DFT results

PBEsol predicts that Y2Sc3N5 (C2/m) (+1% biaxial strain in the (100) plane) has an atomic volume of 12.7 Å³/atom.
SevenNet-0 (machine-learned potential) gives MgZn2O3 (P3m1) (at 6 GPa) an atomic volume of 11.8 Å³/atom.
PBEsol gives MoSi4C5 (P3m1) an atomic volume of 10.8 Å³/atom.
MACE-MPA-0 (machine-learned potential) gives LaBiIn2O6 (P-3m1) an atomic volume of 15.9 Å³/atom.
PBEsol predicts that Cu3Au-type Pt3In (ε_biax = -0.8% in the (111) plane) has an atomic volume of 15.8 Å³/atom. Measurements on unstrained Pt3In (Pm-3m) find a volume of 15.86 Å³/atom (diffraction).
SCAN predicts that ordered In0.5Al0.5N (R-3m) has an atomic volume of 10.4 Å³/atom.
PBEsol predicts that BaSrCuO3 (Imm2) (ε_biax = -0.75% in the (001) plane) has an atomic volume of 15.5 Å³/atom.
PET-OMat-S (machine-learned potential) predicts that MgS3 (Pmm2) has an atomic volume of 19.0 Å³/atom.
MACE-MPA-0 (machine-learned potential) gives La2Mn3Ir3Ge4 (P2/m) (ε_biax = -0.75% in the (001) plane) an atomic volume of 17.5 Å³/atom.
rigid-ion Morse (force field) gives Mg2ZnO3 (P-3m1) (-2% uniaxial strain along [0001]) an atomic volume of 9.3 Å³/atom.
PBEsol predicts that Nd2FeO4 (I4/mmm) has an atomic volume of 12.8 Å³/atom.
PET-MAD-S 1.6 (machine-learned potential) predicts that Zr2Ti4NbN7 (R-3m) (at 6 GPa) has an atomic volume of 10.2 Å³/atom.
vdW-DF-C09 predicts that ordered Cd0.8Zn0.2Te (Imm2) (ε_biax = -3% in the (001) plane) has an atomic volume of 32.7 Å³/atom.
PET-OMAD-S (machine-learned potential) predicts that Nb2TiRe (P2/m) (ε_biax = -1.2% in the (001) plane) has an atomic volume of 16.0 Å³/atom.
EAM (force field) gives CoPdNi2 (C2/m) (uniaxial strain ∥ [100]: +1%) an atomic volume of 12.2 Å³/atom.
PBE gives ordered Zr0.5Ti0.5Si0.75Ge0.25 (Pm) (ε_biax = +2.4% in the (100) plane) an atomic volume of 17.3 Å³/atom.
PET-MAD-S 1.6 (machine-learned potential) predicts that GaAlTeO6 (P-42_1m) has an atomic volume of 10.0 Å³/atom.
PBE predicts that zinc selenide has an atomic volume of 23.6 Å³/atom. In experiments on it, the volume is 22.76 Å³/atom (diffraction).
PET-OMAD-S (machine-learned potential) gives cesium thallium trichloride (Fm-3m) (uniaxial strain ∥ [110]: -1%) an atomic volume of 33.5 Å³/atom.
PET-MAD-S 1.6 (machine-learned potential) predicts that rock-salt lead selenide (uniaxial strain ∥ [110]: +0.8%) has an atomic volume of 29.7 Å³/atom. When unstrained PbSe (Fm-3m) is measured, the volume is 28.71 Å³/atom (diffraction).
PET-MAD-S 1.6 (machine-learned potential) gives ordered In0.75Ga0.25As (Cm) an atomic volume of 27.0 Å³/atom.
PBE predicts that ordered Ba0.5Sr0.5TiO3 (Fm-3m) has an atomic volume of 12.7 Å³/atom.
PET-OMat-S (machine-learned potential) gives WAg (Cmmm) (remark: doubtful: it relaxed to a cell whose proportions differ from the given one's by over 8%) an atomic volume of 16.8 Å³/atom.
GFN1-xTB (tight binding) predicts that Co3NiSi8 (R-3m) (at p = 20 GPa) has an atomic volume of 12.5 Å³/atom.
PBE+D3(BJ) gives AuInO2 (P4mm) an atomic volume of 14.1 Å³/atom.
PBE+D3(BJ) gives NbW3S7Se (Cm) (uniaxial strain ∥ [100]: -1%) an atomic volume of 17.8 Å³/atom.
PET-OMat-S (machine-learned potential) gives TaZn2 (Fd-3m) an atomic volume of 15.0 Å³/atom.
PET-OMat-S (machine-learned potential) gives Ti5TaC4 (P3m1) an atomic volume of 12.5 Å³/atom.
MACE-MPA-0 (machine-learned potential) gives Ag3Cu3Sn2 (Pmm2) (ε_biax = +2% in the (001) plane) an atomic volume of 17.3 Å³/atom.
PBE gives Nd4NiGa12 (Im-3m) an atomic volume of 19.8 Å³/atom.
r2SCAN predicts that cubic scandium nitride has an atomic volume of 11.5 Å³/atom. Experimentally, it has a volume of 11.39 Å³/atom (diffraction).
EAM (force field) predicts that CoNi2Fe (P4/mmm) has an atomic volume of 11.1 Å³/atom.